DFT results

Mg₂OsH₆ [Fm3̄m] was studied in evGW0 from PBE, where its smallest direct gap from eigenvalue self-consistent GW0 equals 5.05 eV.
Within RPBE, the (100) surface of NdRuSi2 [P21/m] (remark: on (100), nearest to Si) is found to have a dissociative adsorption barrier of gas-phase N₂ (RPBE) of 1.70 eV, a DFT-RPBE N₂ dissociation barrier relative to the adsorbed molecule of 1.94 eV and a N₂ dissociation TS energy (RPBE) of 1.70 eV.
Within PBEsol, Ba₂MgF₆ [I4/mmm] is found to have a calculated direct band gap of 7.00 eV.
tetragonal zircon BiVO₄ was studied in r²SCAN, where its density ρ equals 6.26 g/cc, its energy relative to the most stable decomposition products equals -61 meV/atom and its crystal binding energy relative to isolated atoms equals 5.17 eV per atom. Experimentally, it has a density of 6.25 g/cm³ (dreyerite, X-ray).
BaYb₄Si₅ [Cmcm] was studied in r²SCAN+rVV10, where its ΔH_f equals -0.69 eV per atom.
Within r²SCAN, RhPdSi₂ [P2₁/m] is found to have a calculated band-gap energy of 0.00 eV.
Within r²SCAN+rVV10, the YbPtGe(100) surface [Pnma] is found to have a γ_surf of 1.62 J/m2.
Within PBE, BaPt [P6̄m2] is found to have a cell volume per atom of 33.0 Å³/atom. When BaPt (P63/mmc) is measured, the volume is 30.01 Å³/atom (293 K, diffraction).